At the WC level, tetragonal Al3NAs2 in I-4m2 (at 4 GPa) shows a volume of 17.1 Å³/atom. According to r2SCAN+D3(BJ), trigonal PtHfS4 in P-3m1 (+2% biaxial strain in the (0001) plane) has a volume of 21.0 Å³/atom. According to PBEsol, B27 FeB has a volume of 7.7 Å³/atom. Measurements on it find a volume of 8.23 Å³/atom (300 K, diffraction). According to HISS, trigonal Fe2Si in P-3m1 (remark: doubtful) has a volume of 11.9 Å³/atom. At the LDA level, Sc2SeS in R-3m shows a volume of 17.8 Å³/atom. According to MACE-MPA-0 (machine-learned potential), Al3BP3As in Pmm2 (-0.75% biaxial strain in the (001) plane) has a volume of 18.8 Å³/atom. According to AM05, tetragonal AuLa5 in P4/mmm has a volume of 31.4 Å³/atom. According to r²SCAN, antifluorite Mg2Ge in Fm-3m has a volume of 21.4 Å³/atom. According to PBEsol, trigonal InLi2O2F in P-3m1 has a volume of 10.2 Å³/atom. At the r2SCAN+rVV10 level, monoclinic BiLu2SbO8 in C2 shows a volume of 12.2 Å³/atom. At the SOGGA level, monoclinic In2SrBa2As4 in C2/m shows a volume of 28.8 Å³/atom. According to r²SCAN, rhombohedral InLu3S6 in R3 has a volume of 23.4 Å³/atom. At the BEEF-vdW level, tetragonal Zr3Mg in I4/mmm (+1.5% biaxial strain in the (001) plane) shows a volume of 22.9 Å³/atom. At the PET-OMAD-S (machine-learned potential) level, M-TaYO4 (+2% uniaxial strain along [100]) shows a volume of 12.2 Å³/atom. As measured, unstrained TaYO4 (P2/c) has a volume of 12.21 Å³/atom (diffraction). At the PBEsol level, BaLuTe2 in P4/mmm shows a volume of 33.5 Å³/atom. According to SCAN+rVV10, cubic RhYSe in F-43m has a volume of 20.5 Å³/atom. At the r2SCAN+SOC level, orthorhombic CuPtMo5Nb in Pmm2 shows a volume of 15.3 Å³/atom. According to Tersoff (force field), orthorhombic SiC in Imm2 (+1.5% biaxial strain in the (010) plane) (remark: doubtful: it relaxed to a cell whose proportions differ from the given one's by over 8%) has a volume of 10.5 Å³/atom. Measurements on unstrained SiC (51-layer polytype, R3m) find a volume of 10.34 Å³/atom (diffraction). At the HSE06 level, In2SnS in I-42d (+1.5% uniaxial strain along [110]) shows a volume of 31.1 Å³/atom. According to LDA, GaAlP2 in P2/m has a volume of 20.1 Å³/atom. At the PBEsol level, RuPt2Al3 in P4/mmm shows a volume of 13.8 Å³/atom. According to HSE06, trigonal Al3AsSb2 in P3m1 (at 0.5 GPa) has a volume of 26.9 Å³/atom. According to HISS, rhombohedral TaMgN2 in R-3m has a volume of 10.2 Å³/atom. At the PBEsol level, tetragonal GaAl3Mn4Ge4 in I4mm shows a volume of 14.4 Å³/atom. At the HSE06+D3(BJ) level, monoclinic ScLa2SbTe6 in Cm shows a volume of 33.3 Å³/atom. According to LDA, rhombohedral PbCaNa2Cl6 in R3 has a volume of 25.4 Å³/atom. At the MS1 level, tetragonal Al3Rh2Ru in P4/mmm shows a volume of 13.2 Å³/atom. At the TM level, trigonal BaSi2 in P-3m1 shows a volume of 24.4 Å³/atom. In experiments on it, the volume is 25.20 Å³/atom (diffraction). According to PBEsol, CrSi2-type TaGe2 (at 10 GPa) has a volume of 15.0 Å³/atom. Measurements on TaGe2 (P6222) at ambient pressure find a volume of 15.79 Å³/atom (diffraction). At the optB88-vdW level, tetragonal Ir2NbTaLa in I-4m2 shows a volume of 21.4 Å³/atom. At the LDA level, Sr3N2 in P-3m1 shows a volume of 23.5 Å³/atom. According to HSE06, Mg3ZnGe8 in R-3m has a volume of 20.7 Å³/atom.